Computed values

tetragonal Ti₃FeRh₂ (No. 123), (110) facet, 4.1 Å thin film
functional: r2SCAN meta-GGA
vacuum work function: 4.25 eV

trigonal Zr₂S (No. 164), (112̄0) facet, 10.6 Å thin film
functional: r²SCAN+SOC
vacuum work function: 3.27 eV

TiMnRuSn (F-43m), (110) surface, 4.3 Å film
functional: DFT-LDA
vacuum work function: 4.38 eV

tetragonal Sc₅RhGa₄ (No. 123), (110) facet, 9.3 Å thin film
functional: r²SCAN+SOC
vacuum work function: 3.82 eV

tetragonal MoCr₈ (No. 139), (101) facet, 8.1 Å thin film
functional: DFT-LDA
vacuum work function: 3.89 eV

delafossite PdCoO₂, (112̄0) facet, 7.0 Å thin film
functional: DFT-LDA
vacuum work function: 4.78 eV
experiment: PdCoO2 (R-3m): work function 7.8 eV (single crystal, (0001) face, scanning tunnelling microscopy)

rhombohedral YAgAl₄Ge₂ (No. 166), (101̄0) facet, 4.9 Å thin film
functional: DFT (PBEsol)
vacuum work function: 4.61 eV

CaAu₃Zn₃, (0001) thin film, about 10 Å thick, orientation given in the ordered crystal's axes, with barium in place of the outermost calcium
functional: r2SCAN meta-GGA
vacuum work function: 2.33 eV

monoclinic Ge₃Se₄ (No. 12), (110) facet, 14.3 Å thin film
functional: PBEsol+D3
vacuum work function: 4.99 eV

hexagonal Pt₃In (No. 194), (0001) facet, 11.5 Å thin film
functional: r²SCAN+rVV10
vacuum work function: 5.18 eV

hexagonal MgLaCu₂ (No. 194), (101̄0) facet, 7.9 Å thin film
functional: HSE06 hybrid DFT
vacuum work function: 2.97 eV

RhPt, (101̄1) thin film, approx. thickness: 9 Å, orientation: {533} (parent cubic basis)
functional: r2SCAN meta-GGA
vacuum work function: 5.38 eV

monoclinic Pd₈AuSn₂ (No. 12), (110) facet, 7.8 Å thin film
functional: r²SCAN+rVV10
vacuum work function: 4.60 eV

tetragonal Ta₂Nb (No. 139), (100) facet, 11.5 Å thin film
functional: TASK
vacuum work function: 3.00 eV

Ti5ZnGa2 (I4/mmm), (100) surface, 6.0 Å film
functional: HISS
vacuum work function: 4.03 eV

monoclinic Ca₂Pd₆Ga (No. 12), (001) facet, 17.6 Å thin film
functional: r2SCAN meta-GGA
vacuum work function: 4.76 eV

tetragonal Ti₄Ru₅Ga (No. 123), (110) facet, 8.6 Å thin film
functional: HSE12s
vacuum work function: 4.52 eV

tetragonal Mg₃ZnIn₂ (No. 123), (110) facet, 4.4 Å thin film
functional: DFT (PBEsol)
vacuum work function: 3.80 eV

tetragonal SrAg₂Zn₂ (No. 129), (100) facet, 6.7 Å thin film
functional: HSE06 hybrid DFT
remark: doubtful
vacuum work function: 3.38 eV

rhombohedral BaNi₂Si (No. 166), (112̄0) facet, 12.0 Å thin film
functional: HISS
vacuum work function: 2.62 eV

monoclinic Y₆CSe₃S₂ (No. 12), (010) facet, 5.8 Å thin film
functional: optB86b-vdW
vacuum work function: 3.11 eV

rocksalt plutonium monoantimonide, (001) facet, 12.3 Å thin film
functional: r2SCAN meta-GGA
remark: doubtful: the cell isn't fully relaxed
vacuum work function: 4.17 eV

Sc2MnGe2 (P4/mbm), (100) surface, 9.8 Å film
functional: r²SCAN+rVV10
remark: not the ground state
vacuum work function: 3.40 eV

Pd8Cu, (110) film, about 12 Å thick ({100} on the underlying cubic axes)
functional: mBEEF
vacuum work function: 5.06 eV